SmNi2B2C (I4/mmm, No. 139) by DFT (r2SCAN) -> formation energy per atom -0.53 eV atom⁻¹
Li2VO2Cl (C2/m, No. 12) by r2SCAN+U -> formation energy per atom -2.21 eV atom⁻¹
CdZnP4 (Pna21, No. 33) by HSEsol -> formation energy per atom -0.22 eV atom⁻¹
NiPt7Si4 (P-42m, No. 111) by DFT (r2SCAN) -> formation energy per atom -0.72 eV atom⁻¹
(OF3)(PF6) (R3) by r2SCAN+rVV10 -> formation energy per atom -1.48 eV atom⁻¹
MgZr2Te3 (R-3m, No. 166) by DFT (r2SCAN) -> formation energy per atom -0.82 eV atom⁻¹
grossite calcium dialuminate by DFT (r2SCAN) -> formation energy per atom -3.32 eV atom⁻¹ [lab value: formation enthalpy = -4025.8 kJ/mol, or -3.4771 eV/atom (298 K)]
CsFe4Te4 (Pmmm, No. 47) by DFT (r2SCAN) -> formation energy per atom -0.36 eV atom⁻¹
Pt3Pb2Sb (Cmcm) by DFT (r2SCAN) -> formation energy per atom -0.37 eV atom⁻¹
LiRhIn2 (Fm-3m, No. 225) by DFT (r2SCAN) -> formation energy per atom -0.50 eV atom⁻¹
AlIrO3 (P63/mmc) by hybrid DFT (HSE06) -> formation energy per atom -1.88 eV atom⁻¹
germanium diselenide (GeSe2) (C2/c, No. 15) by HSE06+D3 -> formation energy per atom -0.26 eV atom⁻¹ [lab value: GeSe2 (P21/c): formation enthalpy = -102 kJ/mol (by combustion calorimetry in fluorine)]
CoNi4Be8 (I-42m, No. 121) by DFT (r2SCAN) -> formation energy per atom -0.21 eV atom⁻¹
Mo2Al2GeSi (P4mm, No. 99) by DFT (r2SCAN) -> formation energy per atom -0.24 eV atom⁻¹
LiNd2HO3 (Immm, No. 71) by DFT (r2SCAN) -> formation energy per atom -2.74 eV atom⁻¹
Cs2Zn3SiTe6 (C2/c, No. 15) by r2SCAN+rVV10 -> formation energy per atom -0.69 eV atom⁻¹
NH4GaSiO4 (Pna21, No. 33) by DFT (r2SCAN) -> formation energy per atom -1.59 eV atom⁻¹
MgCdSb2 (P21/c) by r2SCANh -> formation energy per atom -0.27 eV atom⁻¹
HfRu2Ir2Ga3 (P-4m2, No. 115) by r2SCAN+rVV10 -> formation energy per atom -0.68 eV atom⁻¹
orthorhombic germanium monosulfide by r2SCAN+D4 -> formation energy per atom -0.24 eV atom⁻¹ [lab value: formation enthalpy = -69 kJ/mol (298 K)]
calcium titanate (CaTiO3) (R-3, No. 148) by DFT (r2SCAN) -> formation energy per atom -3.41 eV atom⁻¹ [lab value: CaTiO3 (Pnma): formation enthalpy = -1660.6 kJ/mol (298 K)]
La3Cu3Bi4 (I-43d) by HSEsol -> formation energy per atom -0.85 eV atom⁻¹
HfCo5 (P6/mmm, No. 191) by DFT (r2SCAN) -> formation energy per atom -0.08 eV atom⁻¹
uranium trisilicide (USi3) (Pm-3m, No. 221) by DFT (r2SCAN) -> formation energy per atom -0.31 eV atom⁻¹ [lab value: formation enthalpy = -31.6 kcal/mol (298 K)]
KMgP7 (P31, No. 144) by DFT (r2SCAN) -> formation energy per atom -0.34 eV atom⁻¹
NaN3H (P1, No. 1) by HSEsol -> formation energy per atom -0.15 eV atom⁻¹
RbPd2P2 (Cmcm) by DFT (r2SCAN) -> formation energy per atom -0.58 eV atom⁻¹
Ca3La6BiP2S6 (R-3) by DFT (r2SCAN) -> formation energy per atom -2.14 eV atom⁻¹
Mg3H4O (R-3m, No. 166) by r2SCAN+rVV10 -> formation energy per atom -0.90 eV atom⁻¹
calcium tungstate (CaWO4) (I41/amd, No. 141) by r2SCAN0 -> formation energy per atom -2.76 eV atom⁻¹ [lab value: CaWO4 (I41/a): formation enthalpy = -2.8 eV/atom (298 K)]
Hf4NbTe4 (I4/m) by r2SCAN+rVV10 -> formation energy per atom -0.76 eV atom⁻¹
ScCuZnAsP (P3m1) by DFT (r2SCAN) -> formation energy per atom -0.77 eV atom⁻¹